First-principles data

Q: What does r²SCAN give for Ag3In2(AsO4)3 [#15]?
A: The field gradient Vzz (In) is -6.94 ×10²¹ V/m², the field gradient's asymmetry (In) is 0.62, the quadrupole coupling size (In) is 130 MHz and the highest NQR line (In) is 20.9 MHz.

Task: estimate the r²SCAN result for Sc6IrZn5 [Cmmm].
Answer: reflectance (450 nm) 43 %, reflectance (550 nm) 48 %, reflectance (633 nm) 50 % and reflectance (650 nm) 50 %

Q: What does r2SCAN+rVV10 give for LaAsSe [#64]?
A: The mean Bader charge (La) is 1.75 e, the mean Bader charge (As) is -0.54 e and the mean Bader charge (Se) is -1.21 e.

Q: What does r²SCAN give for ScZrN [#156]?
A: The absorption of a small sphere in water (400 to 700 nm) is 20 μm²/μm³ and the absorption of a small sphere in water (700 to 1350 nm) is 6.5 μm²/μm³.

Q: What does r²SCAN give for Nb2O3 [R-3]?
A: The r2SCAN gap without the coupling is 0.25 eV.

Q: What does r²SCAN give for nabimusaite (KCa12Si4O18(SO4)2F)?
A: The energy above hull is 0.0 meV/atom, the cohesive energy is 5.80 eV/atom and the density is 3.08 g/cm³.
When it is measured, the density is 2.92 g/cm³ (nabimusaite, trigonal, directly measured).

Task: estimate the r2SCAN+rVV10 result for Nd2USe5 [#62].
Answer: net moment without 4f moments 0.00 μB per formula unit

Q: What does r²SCAN give for YMgPdPt [#216]?
A: The colour CIELAB (L*) is 85, the colour CIELAB (a*) is -5, the colour CIELAB (b*) is 24 and the colour CIELAB (C*) is 25.

Task: estimate the r²SCAN result for Li8NpO6 [#148].
Answer: electron mass (in the ab plane) 27 m_e

Q: What does HSE give for Sc3VO6 [#148]?
A: The theoretical least direct gap is 2.95 eV.

Task: estimate the r²SCAN result for BaMg4GeSi2 [#123] (remark: metallic, and in good metals electrons carry most of the heat).
Answer: bulk over shear modulus 1.16, longitudinal sound speed 5.97 km/s, transverse sound speed 3.78 km/s, mean sound speed 4.16 km/s, Debye temperature 436 K and minimum lattice thermal conductivity 0.93 W/(m K)

Task: estimate the r2SCAN+U result for Tb2CuGe4O12 [#2].
Answer: mean spins with what they induce (Cu) 1 μB

Task: estimate the r2SCAN+rVV10 result for Bi2InSe4Cl [C2/m].
Answer: mean electron mass 0.24 electron masses

Q: What does r²SCAN give for CoPt6Ga [#123]?
A: The resistivity times mean free path along worst axis is 14.8 ×10⁻¹⁶ Ω m².

Q: What does r²SCAN give for FePtAl2 [#123]?
A: The bulk modulus is 173 GPa.

Q: What does r²SCAN give for NaBi2IrO6 [#14]?
A: The electron density of states mass is 3.3 m_e, the effective density of conduction states at 300 K is 1.5e+20 per cm³, the distance to the next conduction band of its spin is 0.02 eV, the hole mass is 1.8 m_e, the hole density of states mass is 3.9 m_e and the effective density of valence states at 300 K is 1.9e+20 per cm³.

Q: What does r²SCAN give for LaAu4Ga [#63]?
A: The interband ε2 (3 eV) is 7.9 and the interband ε2 (5 eV) is 7.8.

Q: What does r²SCAN give for WPd5Cu4 [#123]?
A: The interband ε2 (0.5 eV) is 81, the interband ε2 (0.75 eV) is 65, the interband ε2 (1 eV) is 45, the interband ε2 (1.25 eV) is 36, the interband ε2 (1.5 eV) is 25 and the interband ε2 (2 eV) is 20.

Task: estimate the r²SCAN result for RhPt2Ge4 [#166].
Answer: mean Bader basin volume (Rh) 17.4 Å³, mean Bader basin volume (Pt) 20.9 Å³ and mean Bader basin volume (Ge) 15.3 Å³

Q: What does r²SCAN give for KScCl2F2 [#123]?
A: The energy above hull is 5 meV/atom, the cohesive energy is 4.75 eV/atom and the density is 2.37 g/cm³.

Task: estimate the r²SCAN result for SrYAg [#107].
Answer: field gradient Vzz (Ag) -0.61 ×10²¹ V/m² and field gradient's asymmetry (Ag) 0.00

Q: What does HSE give for BiGaTeO6 [#149]?
A: The theoretical band gap is 3.59 eV.
Experiment gives it a band gap of 3.49 eV (298 K, UV-vis diffuse reflectance).

Q: What does r²SCAN give for SrPt2In [#51]?
A: The resistivity times mean free path along worst axis is 19.5 ×10⁻¹⁶ Ω m².

Task: estimate the r²SCAN result for Y5In2Ge2 [#64].
Answer: colour CIELAB (L*) 73, colour CIELAB (a*) 0.00, colour CIELAB (b*) 4 and colour CIELAB (C*) 4